{"formula": "Ru₂P₂SeS", "sg": "P1̄", "case": "4 + 4 superlattice", "xc": "GGA-PBEsol", "formation energy from the elements [eV atom⁻¹]": -0.60}
{"formula": "LaZrCo₂SiGe", "sg": "P2/m", "case": "1 + 1 superlattice", "xc": "HSE06 hybrid DFT", "calculated bandgap energy [eV]": 0.00}
{"formula": "Pb3SnSeSTe2", "sg": "Cm", "case": "1 + 1 superlattice", "xc": "HSE06 hybrid DFT", "strong-absorption onset (α = 10 μm⁻¹) [eV]": 1.440, "optical reflectivity at a wavelength of 589 nm [%]": 53.03, "real part of the complex refractive index at 589 nm": 5.752, "optical constant k at λ = 589 nm": 1.843, "real part of the complex refractive index at 193 nm": 1.047, "optical constant k at λ = 193 nm": 1.682}
{"formula": "BaSrNi2S6", "sg": "P-3m1", "case": "2 + 2 superlattice", "xc": "r2SCAN meta-GGA", "crystal density [g/cm3]": 4.222, "mean NN distance [Å]": 2.467, "a [Å]": 6.508, "cell parameter along the c axis [Å]": 11.47, "average distance from Ba to its 12 nearest neighbors [Å]": 3.380, "average distance from Sr to its 12 nearest neighbors [Å]": 3.365}
{"formula": "Ti2FeCoNi2GaAl", "sg": "Pmm2", "case": "1 + 1 superlattice", "xc": "SevenNet-0 (machine-learned potential)", "formation energy from the elements [eV atom⁻¹]": -0.60}
{"formula": "Nb₂Ta₂AlGa", "sg": "P6̄m2", "case": "1 + 1 superlattice", "xc": "MN12-SX", "calculated bandgap energy [eV]": 0.00}
{"formula": "TaNbCr2C2", "sg": "P3m1", "xc": "r2SCAN meta-GGA", "electronic DOS in a window of about ±0.4 eV centered on the Fermi energy [states/eV per atom]": 0.496}
{"formula": "ZrSnSe₂S₂", "sg": "P4̄", "case": "2 + 2 superlattice", "xc": "PET-OMat-S (machine-learned potential)", "average volume per atom [Å^3/atom]": 33.2}
{"formula": "UAsSe", "sg": "P4/nmm", "xc": "BEEF-vdW", "remark": "doubtful: it includes the strain energy of another functional's geometry", "formation energy from the elements [eV atom⁻¹]": -1.00}
{"formula": "Ti₆O", "sg": "P3̄1m", "xc": "GGA-PBEsol", "average volume per atom [Å^3/atom]": 14.8, "measured": "volume = 15.43 Å³/atom (diffraction)"}
{"formula": "Sb₂S₂Te", "case": "two-dimensional crystal, two layers, parallel, S over S", "xc": "DFT-LDA", "ionization energy [eV]": 5.99}
{"formula": "PbGe5", "sg": "P21/m", "xc": "r2SCAN meta-GGA", "average volume per atom [Å^3/atom]": 25.6}
{"formula": "WV₄", "sg": "I4/m", "xc": "r2SCAN meta-GGA", "average volume per atom [Å^3/atom]": 13.8}
{"formula": "Nb₂S", "sg": "P4/nmm", "xc": "r²SCAN+D3(BJ)", "electronic DOS in a window of about ±0.4 eV centered on the Fermi energy [states/eV per atom]": 0.546}
{"formula": "Hf2AuAl", "sg": "I4/mmm", "xc": "TPSS", "remark": "doubtful: it includes the strain energy of another functional's geometry", "formation energy from the elements [eV atom⁻¹]": -0.41}
{"formula": "Sr4CdInSi2", "sg": "Pmm2", "case": "1 + 1 superlattice", "xc": "r2SCAN meta-GGA", "formation energy from the elements [eV atom⁻¹]": -0.45}